DFT (LDA) gives β-FeSe (P4/nmm) (remark: doubtful: the cells may be in different spin or electronic states, so their differences needn't come from the stated change) a bulk modulus of 69 GPa. In experiments on it, the bulk modulus is 30 GPa (tetragonal, high-pressure X-ray diffraction). DFT (LDA) gives palladium(II) selenide (#194) (remark: doubtful: it includes the strain energy of another functional's geometry) an energy relative to the P42/m structure of 11.24 meV/atom.